First-principles data

Calculations on a free-standing 2D crystal of NbSe₂ with DFT-PBEsol (remark: without LO-TO splitting) yield a highest optical phonon frequency at Γ of 295 1/cm.
With DFT-PBEsol, we obtain for orthorhombic CsPbBr₃ a heat of formation of -1.43 eV atom⁻¹.
With DFT-PBEsol, we obtain for Ta₂O₅ (Pmm2, no. 25) (uniaxially strained by -3.6% along [010]) a unit-cell edge length a of 3.828 Å, a lattice constant b of 7.043 Å, a unit-cell edge length c of 6.281 Å, a ρ of 8.667 g/cm3, an average nearest-neighbor distance ⟨dNN⟩ of 1.929 Å and a smallest first-neighbour distance of oxygen of 1.923 Å. Experimentally, unstrained Ta2O5 (α, orthorhombic (low)) has a density of 8.3 g/cm³.
Calculations on Ta2RuFe (P4/mmm) with DFT-PBE yield a volume per atom of 15.2 Å³/atom.
With DFT-PBEsol, we obtain for YSc₃InN₅ (Cmcm, no. 63) (remark: doubtful) a directionally averaged hole effective mass (harmonic mean) of 0.420 m_0.
With AM05, we obtain for ordered PbS₀.₅Se₀.₅ (R3̄m, no. 166) (ε = +4.5% along [0001], all other strain components zero) a theoretical minimum direct band gap of 0.561 eV. In the lab, unstrained PbS0.5Se0.5 (alloy, Fm-3m) shows a band gap of 0.33 eV (300 K).
Calculations on monoclinic ZrO₂ (uniaxially strained by +1% along [010]) with SevenNet-l3i5+D3(BJ) (machine-learned potential) yield a volume per atom of 12.0 Å³/atom. When unstrained ZrO2 (P21/c) is measured, the volume is 11.74 Å³/atom (diffraction).
Calculations on ordered Hf₁.₅Zr₁.₅N₂O₃ (Cm, no. 8) (uniaxially strained by +3% along [010]) with TPSS yield a theoretical bandgap of 2.94 eV.
Calculations on ScLuAl₂O₆ (P3̄m1, no. 164) with SevenNet-l3i5 (machine-learned potential) yield a GH of 92.22 GPa, a Young's modulus (Voigt–Reuss–Hill average) of 237.6 GPa, a c11 of 284.4 GPa, a c12 of 132.9 GPa, a c13 of 142.8 GPa and a c33 of 274.8 GPa.
Calculations on ordered In₀.₂Ga₀.₈P₀.₈Sb₀.₂ (R3m, no. 160) with MACE-MPA-0 (machine-learned potential) yield a heat of formation of -0.29 eV atom⁻¹.
With SevenNet-0+D3(BJ) (machine-learned potential), we obtain for Sr₂ZnTeO₆ (C2/m, no. 12) a lowest optical phonon frequency at Γ (imaginary shown as negative) of 57.83 1/cm.
With DFT-PBE, we obtain for NaLaTi₂O₆ (I4̄2m, no. 121) (under biaxial strain of -2.4% in the (100) plane) a unit-cell edge length c of 7.686 Å, a ρ of 5.135 g/cm3, an average nearest-neighbor distance ⟨dNN⟩ of 2.044 Å, a smallest first-neighbour distance of titanium of 1.910 Å, a distance from Ti to its farthest first-shell neighbor of 1.973 Å and a strain perpendicular to the (100) plane of 1.851 %.